First-principles data

ordered Ta0.5Nb0.5C [R-3m, No. 166] by PBEsol -> density 11.25 g/cm³, mean distance to the nearest neighbour 2.219 Å, lattice constant a 3.143 Å, lattice constant c 15.41 Å, shortest distance from Nb to another atom 2.232 Å
TiSiC2 [Cm, No. 8], (001)-plane biaxial strain: -0.8% by HSEsol -> calculated smallest direct gap 1.685 eV
Ca3AsCl3 [Pm-3m, No. 221] by PET-MAD-S 1.6 (machine-learned potential) -> bulk modulus 39 GPa
Cu4Fe [R-3m, No. 166] by PBE+rVV10L -> density of states within about 0.2 eV of the Fermi level 0.520 states/eV per atom, spin polarisation near the Fermi level -36.39 %, largest spin moment on one atom 2.536 μB
AlGa2N3 [P3m1, No. 156] by PBEsol -> volume 11.1 Å³/atom
RuNbSr2O6 [I4/m, No. 87] by SevenNet-l3i5 (machine-learned potential) -> lowest optical phonon at the zone centre (negative if imaginary) -34.26 cm⁻¹
GaCuSeTe [I212121, No. 24] by SevenNet-l3i5+D3(BJ) (machine-learned potential) -> shear modulus (Hill average) 21.40 GPa, Young's modulus (Hill average) 57.66 GPa
WSn2 [P6222] by PBEsol (remark: doubtful: it includes the strain energy of another functional's geometry) -> formation energy 0.47 eV/atom
Sb2Te3 [R-3m], +1% biaxial strain in the (0001) plane by HSEsol (remark: doubtful: the step to a band edge, which was taken from another method's bands, may not hold here) -> calculated band gap 0.00 eV; vs experiment: unstrained Sb2Te3 (R-3m): band gap 0.28 eV
Te-I by PET-OMat-S+D3(BJ) (machine-learned potential) -> lowest optical phonon at the zone centre (negative if imaginary) 81.99 cm⁻¹
ZrBe5 [P6/mmm, No. 191] by RPBE -> density of states within about 0.2 eV of the Fermi level 0.256 states/eV per atom
Co9MoTa2 [R-3m, No. 166], uniaxial [0001] strain of +1.6% by PBEsol -> mean transverse strain -0.358 %
WZr2HfF12 [R-3m, No. 166] by LDA -> volume 16.4 Å³/atom
HfTi3O8 [C222], +2.25% uniaxial strain along [100], other dimensions held by LDA -> calculated band gap 2.17 eV
MoSSe, 2D form by HSE06@PBE -> ionization energy 5.69 eV
ordered InSe0.25S0.75 [Pm, No. 6] by LDA -> mean electron effective mass 0.20 m_e